According to the Bethe-Salpeter equation (on r2SCAN's bands, from G0W0's gap), CaHf(AsO₄)₂ (C2/m) has a computed E_opt (lowest bright exciton, QP gap from G0W0) of 5.85 eV.
According to r²SCAN, Sc₄CoPd₃ (Im3̄m) has a ΔHf of -0.76 eV/atom.
At the Boltzmann equation in r2SCAN+rVV10 level, MgHgSeS (P3m1) shows a ratio of coherence conductivity κc to total lattice thermal conductivity κL at 300 K (BTE with the r2SCAN functional) of 3.66 %, a ratio of maximum to minimum directional lattice thermal conductivity at 300 K from the Boltzmann transport equation with the r2SCAN functional of 1.79, a lowest principal lattice thermal conductivity at 300 K from the phonon Boltzmann equation with r2SCAN force constants of 1.32 W/(m K), a mean ratio of phonon line width to phonon frequency at 300 K (DFT-BTE, r2SCAN) of 4.90 % and a BTE-calculated mean phonon thermal conductivity κph at 300 K using the r²SCAN functional of 2.01 W/(m K).
At the r2SCAN+U level, Cu(IO3)2 (P21) shows a proportion of the positive part of the thermal expansion coefficient α at 300 K cancelled by phonons with Grüneisen parameter γ < 0, from r2SCAN with a Hubbard U correction of 2 % and a Young's modulus times the square of the r2SCAN+U mean linear thermal expansion coefficient at 300 K of 29.2 J/(m³ K²).
According to BSE on r2SCAN, Nd₅O₄(TeO₃)₂Cl₃ (C2/m) has a Cl K-edge linear dichroism of 0.19 Mb and a BSE depth of the lowest-energy Cl K-edge XAS peak below the CBM of -1.8 eV.
According to isotropic Eliashberg theory in r2SCAN, dibarium nitride (R3̄m) has a superconducting Tc within the isotropic approximation to Eliashberg theory of 0.2 K.
According to r²SCAN, orthorhombic tungsten monophosphide has a volume per atom of 14.5 Å³ per atom. When it is measured, the volume is 14.39 Å³/atom (diffraction).
According to r²SCAN, Ir₃Zn₅ (Cmmm) has a modulus of rigidity (G) of 66 GPa and a modulus of elasticity of 177 GPa.
According to anisotropic Eliashberg theory in PBEsol, rock-salt titanium(III) nitride has an anisotropic Eliashberg Tc of 9.1 K. When TiN (Fm-3m) is measured, the superconducting temperature is 5.6 K (rock-salt (B1)).
According to AMSET without the carriers' screening of phonons (r2SCAN's bands fitted to HSE06's, with spin-orbit coupling), Cd₄TeSe₃ (Pmm2) has a Fröhlich scattering fraction for holes in the impurity-free crystal at 600 K of 91 %, a best-to-worst-axis S²σ ratio at 600 K from AMSET, at the hole concentration that maximises the best-axis S²σ of 5.3, a maximum p-type power factor along the best axis at 600 K from AMSET of 11.0 μW/(cm K²), a p-type conductivity at p = 10¹⁹ cm⁻³ and 600 K (AMSET) of 18 S/cm and a μh (p = 10¹⁹ cm⁻³, 600 K, AMSET) of 11 cm² V⁻¹ s⁻¹.
According to r²SCAN, Sc₂Zr (C2/m) has an average interband ε2 from 800 to 2500 nm of 34.1, a mean absorption cross section per unit volume of a small sphere in water at wavelengths from 700 to 1350 nm of 5.0 μm² per μm³ and a mean absorption cross section per unit volume of a small sphere in water at wavelengths from 400 to 700 nm of 14.8 μm² per μm³.
According to r²SCAN, Sc₃Pt₄In (Pmma) has a color coordinate difference a* − b* of -13.7.
According to r²SCAN, Na₈Sr (I4/mmm) has a ΔHf of 0.02 eV/atom.
At the r²SCAN level, YAg₄Zn₂ (I4/mmm) shows a total magnetic moment per atom of 0.00 μ_B/atom.
At the r2SCAN+rVV10 level, TaW7 (P4/mmm) shows a ΔHf of -0.06 eV/atom.
According to r2SCAN+U, CaCu₃O₄ (Pm3̄n) has a crystal density of 5.71 g cm⁻³ and a formation energy with respect to competing phases of -10 meV atom⁻¹.
At the Boltzmann equation in r2SCAN+rVV10 level, MgBeSe₂ (I4̄2d) shows a ratio of coherence conductivity κc to total lattice thermal conductivity κL at 300 K (BTE with the r2SCAN functional) of 0.80 %, a ratio of maximum to minimum directional lattice thermal conductivity at 300 K from the Boltzmann transport equation with the r2SCAN functional of 1.14, a lowest principal lattice thermal conductivity at 300 K from the phonon Boltzmann equation with r2SCAN force constants of 17.01 W/(m K), a mean ratio of phonon line width to phonon frequency at 300 K (DFT-BTE, r2SCAN) of 0.59 % and a BTE-calculated mean phonon thermal conductivity κph at 300 K using the r²SCAN functional of 18.62 W/(m K).
According to GW (G0W0@r2SCAN), CaMgF₄ (C2/c) has a computed band gap of 11.85 eV.
According to HSE, Ni3V2O8 (Cmce) (remark: without scattering by spins) has an a-axis lattice thermal conductivity at 300 K (BTE, HSE06) of 9.71 W/(m K), a κL along b at 300 K (BTE, HSE06) of 8.73 W/(m K), a HSE06 κph(300 K) along the crystallographic c axis from the Peierls–Boltzmann equation of 11.60 W/(m K), an average isotopically pure lattice thermal conductivity at 300 K (BTE, HSE06) of 10.09 W/(m K) and a maximum directional lattice thermal conductivity κ_lat at T = 300 K (BTE with HSE06 force constants) of 11.60 W/(m K).
At the r²SCAN level, Cs2Pt3Se4 (Fmmm) shows a volume per atom of 29.9 Å³ per atom.
According to r2SCAN+rVV10, HfSiTe₃ (Pnma) has a compression modulus of 21 GPa.
According to r2SCAN+rVV10, CaBi3O6 (R-3) has a volume per atom of 15.8 Å³ per atom.
At the HSE level, Mg₂CdO₃ (Immm) shows a computed band gap of 3.28 eV.
According to HSE, Sc₂OSe₂ (P2₁/c) has a computed direct gap Eg^dir of 2.26 eV.
According to r2SCAN+rVV10, the (131) SrIn₂Se₄ surface (Fddd) has a surface energy of 0.54 J/m2.
According to Meep, on r2SCAN, Mn₃Ni₇Ge₂ (I4/mmm) has a photomask dense-line image contrast of 95.4 % and a reticle-induced offset in best focus between two pitches of 8.2 nm.
According to GGA-PBEsol, CaTaN₂ (R3̄m) has a fully quasi-harmonic average linear thermal expansivity at 300 K using the PBEsol functional of 9.1 10⁻⁶/K and a PBEsol share of the thermal expansion from γ > 0 modes offset by γ < 0 modes at 300 K of 0.00 %.
According to HSE, Pd₆Ag₃Te (P2₁/m) has a computed band gap of 0.00 eV.
According to r²SCAN, Ti₂MoAu (P4/mmm) has a crystal density of 9.94 g cm⁻³, a formation energy with respect to competing phases of -34 meV atom⁻¹, a cohesive energy of 4.98 eV/atom and a D(EF) of 0.79 per eV per atom.
According to r²SCAN, Lu₃In₅O₁₂ (Ia3̄d) has a crystal density of 8.01 g cm⁻³, a formation energy with respect to competing phases of 156 meV atom⁻¹ and a cohesive energy of 5.40 eV/atom.
At the a model fitted to full electron-phonon transport (PBEsol, on bands fitted to HSE06's, with spin-orbit coupling) level, 1T-platinum disulphide (P3̄m1) shows a peak directionally averaged thermoelectric power factor for electrons, predicted by a model fit to full matrix elements of 49 μW/(cm K²).
At the r2SCAN+U level, Mg₃VO₄ (Pm3̄m) shows a ΔHf of -2.80 eV/atom.